Simulation summary

Q: What does DFT-PBE give for CaSrNb$_2$O$_6$ (P4/mmm) (remark: doubtful)?
A: The D(E) averaged from about 0.2 eV below to about 0.2 eV above E$_F$ is 0.244 states/eV per atom.

Q: What does DFT-PBEsol give for Ni$_3$Fe (R$\bar{3}$m) (-1.5% biaxial strain in the (0001) plane)?
A: The D(E) averaged from about 0.2 eV below to about 0.2 eV above E$_F$ is 1.212 states/eV per atom, the ⟨v$_F$⟩ is 2.750 10⁵ m/s, the spin polarisation in the vicinity of the Fermi level is -59.05 %, the largest on-site spin moment is 2.273 μ_B, the E$_{strained}$ − E$_{unstrained}$ is 7.308 meV atom⁻¹ and the half-trace of the in-plane stress tensor (compression negative) is -7.548 GPa.
Experiment gives unstrained Ni3Fe (phase not stated) an ordered moment of 2.97 μB (for Fe, ordered alloy, order about 0.9 assumed, neutron diffraction).

Task: estimate the DFT-PBE result for Zr$_3$NbC$_4$ (R$\bar{3}$m).
Answer: D(E) averaged from about 0.2 eV below to about 0.2 eV above E$_F$ 0.271 states/eV per atom

Task: estimate the DFT-PBE result for PdFe (P$\bar{3}$m1).
Answer: D(E) averaged from about 0.2 eV below to about 0.2 eV above E$_F$ 0.975 states/eV per atom, ⟨v$_F$⟩ 3.059 10⁵ m/s, spin polarisation in the vicinity of the Fermi level -67.47 % and largest on-site spin moment 2.854 μ_B
In experiments on PdFe (P4/mmm), the ordered moment is 3.01 μB (powder, for Fe, neutron diffraction at room temperature).

Task: estimate the AM05 result for TaNbN2 (Imm2) (+1% uniaxial strain along [001]) (remark: doubtful).
Answer: D(E) averaged from about 0.2 eV below to about 0.2 eV above E$_F$ 0.072 states/eV per atom

Task: estimate the DFT-PBEsol result for NbVC$_2$ (R3m) (on the lattice of NbSiC2).
Answer: D(E) averaged from about 0.2 eV below to about 0.2 eV above E$_F$ 0.540 states/eV per atom, ⟨v$_F$⟩ 3.345 10⁵ m/s, direction-averaged Drude plasma frequency 4.114 eV, intraband plasma frequency ω$_p$ (E ∥ ab) 4.240 eV, bare c-axis plasma frequency ω$_p$,c 3.850 eV and ρ$_{0λ}$ averaged over transport directions 11.41 10⁻¹⁶ Ω m²

Task: estimate the DFT-PBE result for NbMoTe$_4$ (P$\bar{6}$m2) (+2.4% biaxial strain in the (0001) plane).
Answer: D(E) averaged from about 0.2 eV below to about 0.2 eV above E$_F$ 0.525 states/eV per atom

Q: What does DFT-r2SCAN give for Ag$_5$NiSn$_2$ (Pmm2)?
A: The D(E) averaged from about 0.2 eV below to about 0.2 eV above E$_F$ is 0.341 states/eV per atom.

Task: estimate the revPBE result for Y$_2$Ag$_2$MgSn (P3m1).
Answer: D(E) averaged from about 0.2 eV below to about 0.2 eV above E$_F$ 0.858 states/eV per atom

Task: estimate the DFT (LDA) result for FeSbAsS (P4/nmm).
Answer: D(E) averaged from about 0.2 eV below to about 0.2 eV above E$_F$ 0.755 states/eV per atom, spin polarisation in the vicinity of the Fermi level -47.78 % and largest on-site spin moment 1.702 μ_B

Q: What does DFT-PBE give for HfTi$_3$Si$_4$ (Pmmm) (+1.5% biaxial strain in the (010) plane) (remark: doubtful: the k-mesh, or the interpolation on it, may be too coarse)?
A: The D(E) averaged from about 0.2 eV below to about 0.2 eV above E$_F$ is 0.556 states/eV per atom.

Q: What does DFT-PBE give for TaWCN (R3m) (+3% uniaxial strain along [0001])?
A: The D(E) averaged from about 0.2 eV below to about 0.2 eV above E$_F$ is 0.298 states/eV per atom and the ⟨v$_F$⟩ is 6.786 10⁵ m/s.

Q: What does DFT-PBEsol give for VFeO$_3$ (R3) (on the lattice of CrFeO3)?
A: The D(E) averaged from about 0.2 eV below to about 0.2 eV above E$_F$ is 0.943 states/eV per atom and the largest on-site spin moment is 3.460 μ_B.

Task: estimate the DFT-PBE result for RuIrNi (P3m1).
Answer: D(E) averaged from about 0.2 eV below to about 0.2 eV above E$_F$ 1.399 states/eV per atom, ⟨v$_F$⟩ 3.602 10⁵ m/s, spin polarisation in the vicinity of the Fermi level -5.92 %, direction-averaged Drude plasma frequency 6.914 eV, intraband plasma frequency ω$_p$ (E ∥ ab) 7.421 eV and bare c-axis plasma frequency ω$_p$,c 5.770 eV

Task: estimate the rev-vdW-DF2 result for NbWSi4 (C2/m) (+0.75% uniaxial strain along [010]).
Answer: D(E) averaged from about 0.2 eV below to about 0.2 eV above E$_F$ 0.257 states/eV per atom

Task: estimate the DFT-r2SCAN result for LaGa$_2$ (P6/mmm) (+1.5% biaxial strain in the (0001) plane).
Answer: D(E) averaged from about 0.2 eV below to about 0.2 eV above E$_F$ 0.456 states/eV per atom, ⟨v$_F$⟩ 5.202 10⁵ m/s, E$_{strained}$ − E$_{unstrained}$ 5.883 meV atom⁻¹ and half-trace of the in-plane stress tensor (compression negative) 2.626 GPa

Task: estimate the r²SCAN+rVV10 result for K5NBr2 (P4/mmm) (at 2 GPa) (remark: doubtful).
Answer: D(E) averaged from about 0.2 eV below to about 0.2 eV above E$_F$ 0.099 states/eV per atom

Task: estimate the DFT-PBE result for CuGaCd (Pmmm) (-2.25% biaxial strain in the (001) plane).
Answer: D(E) averaged from about 0.2 eV below to about 0.2 eV above E$_F$ 0.301 states/eV per atom and ⟨v$_F$⟩ 10.59 10⁵ m/s

Q: What does DFT (LDA) give for WIrO6 (P4/mmm) (+0.5% biaxial strain in the (100) plane)?
A: The D(E) averaged from about 0.2 eV below to about 0.2 eV above E$_F$ is 0.406 states/eV per atom.

Task: estimate the DFT-r2SCAN result for HfVSiGe (Pmm2) (+3.6% biaxial strain in the (001) plane).
Answer: D(E) averaged from about 0.2 eV below to about 0.2 eV above E$_F$ 0.418 states/eV per atom

Q: What does r²SCAN+rVV10 give for TaSi$_2$C$_3$ (P3m1)?
A: The D(E) averaged from about 0.2 eV below to about 0.2 eV above E$_F$ is 0.317 states/eV per atom.

Task: estimate the PBEsol+D3 result for Cu$_2$NF (P$\bar{4}$m2) (-2.4% biaxial strain in the (001) plane, other dimensions held).
Answer: D(E) averaged from about 0.2 eV below to about 0.2 eV above E$_F$ 0.319 states/eV per atom and ⟨v$_F$⟩ 3.556 10⁵ m/s

Q: What does DFT (LDA) give for GePbCSn (P-4m2) (-2.4% biaxial strain in the (001) plane) (remark: doubtful)?
A: The D(E) averaged from about 0.2 eV below to about 0.2 eV above E$_F$ is 0.226 states/eV per atom.

Task: estimate the r²SCAN+rVV10 result for NiAs-type BiRh (P6$_3$/mmc).
Answer: D(E) averaged from about 0.2 eV below to about 0.2 eV above E$_F$ 0.604 states/eV per atom and ⟨v$_F$⟩ 6.471 10⁵ m/s